First-principles data

Within r2SCAN meta-GGA, the (01-11) facet of CuReO4 (copper(I) perrhenate) (P3_121) is found to have a surface energy of 0.20 J m⁻².
Within r2SCAN meta-GGA, the titanium oxide Ti16O31 (Imm2) is found to have an elastic shear modulus of 56 GPa and an E of 152 GPa.
Within HSE06 hybrid DFT, ZrCl4 (zirconium chloride) (P2_1/c) is found to have a calculated energy band gap of 4.55 eV.
the cobalt indium telluride Co3In6Te (I4/mmm) was studied in r2SCAN meta-GGA, where its net magnetic moment μ equals 0.00 Bohr magnetons per atom.
Within r2SCAN meta-GGA, the Co-Pt compound Co2Pt9 (P-3m1) is found to have a largest atomic magnetic moment of 2.22 Bohr magnetons, a magnetic polarization J of 0.00 T, an absolute spin polarisation at the Fermi level of 0.00 % and an energy of the lowest non-ferromagnetic order relative to the ferromagnetic state of -8 meV per magnetic atom.
Within r2SCAN meta-GGA, Sr2Si3O8 (P2_1/c) is found to have a bulk modulus B of 45 GPa.
the palladium titanium nitride PdTi39N40 (Cm) was studied in r2SCAN meta-GGA, where its ΔHf equals -1.87 eV atom⁻¹.
Within r2SCAN meta-GGA, ordered MgTe0.25Se0.75 (R-3m) is found to have a net magnetic moment μ of 0.00 Bohr magnetons per atom.
Within an optimally tuned hybrid with spin-orbit coupling, scheelite-type barium molybdate(VI) is found to have a calculated energy band gap of 6.62 eV. Experiment gives it a band gap of 4.43 eV (Urbach fit of absorption edge).
Within r2SCAN meta-GGA, Cs2Ti6O6N3 (P-3) is found to have a net magnetic moment μ of 0.00 Bohr magnetons per atom.
the yttrium nickel hafnium oxide Y2NiHfO6 (P2_1/c) was studied in r2SCAN+U, where its net magnetic moment μ equals 0.00 Bohr magnetons per atom.
Within r2SCAN+rVV10, Lu2Si2O7 (C2/m) is found to have a V/N of 12.5 Å3/atom. When it is measured, the volume is 12.51 Å³/atom (293 K, diffraction).
Within r2SCAN meta-GGA, the vanadium nickel boride VNiB (Cmcm) is found to have a ΔHf of -0.58 eV atom⁻¹.
Within r2SCAN meta-GGA, Sr9Ge2S8 (P2) is found to have an elastic shear modulus of 23 GPa and an E of 57 GPa.
Within the study of a defect in HSE06 (with r2SCAN's lattice and size correction), S vacancy in Cs3HgInTeS3 (P21/c) is found to have a HSE06 donor ionization energy of 1.81 eV, a defect acceptor ionization energy EA − EV calculated with HSE06 of 2.19 eV and a HSE06 energy separation between the deepest anion vacancy level and the nearer band edge of 0.65 eV.
TlHo2(AsO4)3 (Fddd) was studied in HSE06 hybrid DFT (remark: 4f levels left out), where its calculated energy band gap equals 4.16 eV.
Within r2SCAN+rVV10, the niobium molybdenum indium boride NbMoInB2 (Immm) is found to have an area-averaged γ of the equilibrium crystal shape (ECS) of 0.86 J m⁻², a percentage area of the main crystallographic form in the equilibrium habit of 75 %, a flatness of the equilibrium crystal habit of 5.72, a Wulff shape elongation of 1.08, a degree of sphericity of the equilibrium crystal habit of 0.57 and an energy of formation of a 5 nm nanocrystal of -0.380 eV atom⁻¹.
The (110) facet of lithium thallium tin bromide Li6TlSn8Br24 (C2) was studied in r2SCAN meta-GGA (remark: perhaps lowered by a distortion), where its surface energy equals 0.12 J m⁻².
K3MoO4(OH) (Pnma) was studied in HSE06 hybrid DFT, where its V/N equals 19.1 Å3/atom.
Within r2SCAN meta-GGA, the (01-13) facet of niobium aluminum carbide Nb2Al2C (P-3m1) is found to have a work function Φ of 4.19 eV.
Cs4TaAsS3 (P-1) was studied in HSE06+D3, where its calculated energy band gap equals 2.69 eV.
NdPaO4 (Fd-3m) was studied in fully quasi-harmonic phonons in HSE06 (with r2SCAN's k-mesh correction), where its directionally averaged coefficient of linear thermal expansion at 300 K from HSE06 within the full quasiharmonic approximation equals 10.4 10⁻⁶/K.
NaInSnTeSe6 (C2) was studied in r2SCAN+rVV10, where its V/N equals 27.7 Å3/atom.
The (103) facet of lanthanum yttrium magnesium oxide LaYMgO4 (I4mm) was studied in r2SCAN meta-GGA, where its surface energy equals 0.92 J m⁻².
Within r2SCAN meta-GGA, the sodium zirconium carbide NaZr6C2 (R-3m) (remark: the magnetic order is undecided) is found to have a largest atomic magnetic moment of 0.13 Bohr magnetons and an absolute spin polarisation at the Fermi level of 10 %.
Within r2SCAN+rVV10, Pb11GdSbTe17(110) surface (P1) (remark: may be polar) is found to have a surface energy of 0.42 J m⁻².
Within r2SCAN meta-GGA, Ba2MgO2Cl2 (I4/mmm) is found to have a V/N of 20.4 Å3/atom.
Within r2SCAN meta-GGA, KMgB3O6 (C222_1) is found to have a density of 1.95 g/cm3, an energy relative to the most stable decomposition products of 95 meV/atom and a cohesive energy (E_coh) of 6.06 eV atom⁻¹.
Within r2SCAN meta-GGA, Cu3Se2S (Cmcm) is found to have a bulk modulus B of 77 GPa.
Cu3O4 (P4/mnc) was studied in r2SCAN+U, where its V/N equals 11.3 Å3/atom.
Within r2SCAN meta-GGA, TiSi2O6 (C2) is found to have a net magnetic moment μ of 0.00 Bohr magnetons per atom.
LiTi2CO2(0001) surface (P6_3/mmc) was studied in r2SCAN meta-GGA, where its surface energy equals 0.85 J m⁻².